HISS run on (100) ordered CdS0.4Te0.6 surface (space group #44), slab thickness = 4.4 Å finished: theoretical energy band gap = 3.21 eV
DFT (r2SCAN) run on HfRh2Ga (space group #139) finished: unit-cell edge length a = 4.212 Å, lattice constant c = 6.893 Å
DFT (PBEsol) run on HfPd6Al (space group #123), Ni on the Pd site (next to 4 Hf and 8 Pd), substitution level 1/24 finished: N(E) within ~0.4 eV of E_F = 0.498 states/eV per atom
DFT (r2SCAN) run on BeAg2SiSe4 (space group #82) finished: unit-cell edge length a = 5.907 Å, lattice constant c = 10.24 Å
DFT (PBEsol) run on NiAs-type PdTe, Nb on the Pd site, substitution level 1/16 finished: N(E) within ~0.4 eV of E_F = 0.567 states/eV per atom
DFT (r2SCAN) run on RhCo5Ni2 (space group Pmmn), (100) surface, 6.0 Å film finished: magnetization M = 1.48 μB per atom
PET-MAD-S 1.6 (machine-learned potential) run on TaTi3V4Si4 (space group I4mm) finished: ΔH_f = -0.71 eV atom⁻¹
DFT (PBEsol) run on SrTiSn3 (space group #194), vanadium on the Ti site, substitution level 1/6 finished: N(E) within ~0.4 eV of E_F = 0.590 states/eV per atom
DFT (PBEsol) run on La2Pd6B (space group #164), neutral native B interstitial, 27-atom host supercell, chemical potentials taken from the elemental phases finished: E_f = 1.36 eV
r2SCAN+rVV10 run on suredaite (PbSnS3), Bi on the Sn site, substitution level 1/8 finished: largest atomic spin magnetic moment = 0.112 μB
HSE12s run on (010) CsNa2F3 surface (space group #71), slab thickness = 6.9 Å finished: conduction band minimum below the vacuum level = 0.88 eV
mBEEF run on Cu2GeSe2Te (space group #44) (remark: doubtful: it includes the strain energy of another functional's geometry) finished: ΔH_f = -0.21 eV atom⁻¹
BEEF-vdW run on Ru6RhAl7 (space group #123), Mn on the Ru site (site 3 of 3), x_Mn = 8.33% finished: N(E) within ~0.4 eV of E_F = 0.648 states/eV per atom, spin polarization near the Fermi level = -8.86 %, total magnetic moment per cell = 3.072 μB, largest atomic spin magnetic moment = 2.765 μB
N12 run on (100) Zr2Al3 surface (space group #43), slab thickness = 11.9 Å (remark: doubtful: it includes the strain energy of another functional's geometry) finished: specific surface energy = 2.03 J m⁻²
DFT (PBEsol) run on (10-10) Mg4Rh2PtAu surface (space group #166), slab thickness = 6.4 Å finished: specific surface energy = 1.75 J m⁻²
optB88-vdW run on (010) Fe2P2O7 surface (space group #12), slab thickness = 8.0 Å finished: magnetization M = 0.73 μB per atom
SevenNet-l3i5 (machine-learned potential) run on LiAl3Cu12 (space group #229) finished: G_VRH = 33.57 GPa, aggregate Young's modulus Y (VRH) = 92.61 GPa, Γ-point frequency of the computational cell's topmost phonon branch = 433.0 cm⁻¹, excess enthalpy over a mechanical mixture of Pm-3m LiCu3 and Pm-3m AlCu3 = -8.897 meV per atom, polycrystalline Poisson's ratio ν (Hill average) = 0.379, isotropic aggregate V_P = 4.918 km s⁻¹
rigid-ion Morse (force field) run on (11-20) MgSnO3 surface (space group #161), slab thickness = 10.5 Å finished: specific surface energy = 2.01 J m⁻²
r2SCAN+D3(BJ) run on InHS (space group P-1), Sb substituting for S, 1 in 8 finished: energy of substitution = 2.64 eV
HISS run on K2CuVSe4 (space group Fddd), (100) surface, 6.9 Å film (remark: doubtful: the run may have ended in a false, metastable or unconverged electronic or spin state) finished: theoretical energy band gap = 0.73 eV
DFT (PBEsol) run on MgIn12Sn3 (space group P4/mmm), neutral In vacancy (site 1 of 5), 32-atom cell finished: N(E) within ~0.4 eV of E_F = 0.438 states/eV per atom
hybrid DFT (HSE06) run on SnTe (space group #62), sheet, layer number N = 1 (remark: doubtful: it includes the strain energy of another functional's geometry) finished: ΔH_f = -0.22 eV atom⁻¹
DFT (r2SCAN) run on Fe8N, (101) film, about 8 Å thick, with cobalt in place of the outermost iron finished: N(E) within ~0.2 eV of E_F = 0.598 states/eV per atom, spin polarization near the Fermi level = -37.67 %, largest atomic spin magnetic moment = 3.026 μB
DFT (PBEsol) run on IrSbAs (space group #14) finished: volume = 19.6 Å³/atom
AM05 run on Ba2AgCu (space group #160) finished: ΔH_f = -0.04 eV atom⁻¹
SevenNet-l3i5 (machine-learned potential) run on Cd4FeOTeSe3 (space group #1) finished: G_VRH = 11.80 GPa, aggregate Young's modulus Y (VRH) = 32.63 GPa, Γ-point frequency of the computational cell's topmost phonon branch = 333.4 cm⁻¹, excess enthalpy over a mechanical mixture of I-4 Cd4FeOSe4 and I-4 Cd4FeOTe4 = 2.259 meV per atom, polycrystalline Poisson's ratio ν (Hill average) = 0.383, isotropic aggregate V_P = 3.336 km s⁻¹
vdW-DF-C09 run on (11-20) NiAgCu4 surface (space group #164), slab thickness = 7.8 Å finished: magnetization M = 0.05 μB per atom
revTPSS run on BSe (space group #42), sheet, layer number N = 1 finished: VBM depth below vacuum = 5.67 eV
optB86b-vdW run on LiO (space group #187), neutral Li vacancy (site 1 of 2), 48-atom supercell finished: theoretical largest spacing between adjacent energy levels near the Fermi level = 1.889 eV, theoretical HOMO-LUMO gap = 0.000 eV [measured: undoped LiO (P63/mmc): optical gap 3.0 eV (powder, 295 K, UV/Vis diffuse reflectance)]
DFT (r2SCAN) run on Ca4MnCoTa2O12 (space group P-1) finished: average nearest-neighbor distance around Co (CN = 6) = 2.065 Å
hybrid DFT (HSE06) run on Sr2ZnO3 (space group #62), Cd on the Zn site, substitution level 1/8 finished: theoretical largest spacing between adjacent energy levels near the Fermi level = 4.144 eV, theoretical HOMO-LUMO gap = 4.144 eV
BEEF-vdW run on MnRh2S4 (space group #141), Pd on the Rh site, substitution level 1/8 finished: energy of substitution = 1.04 eV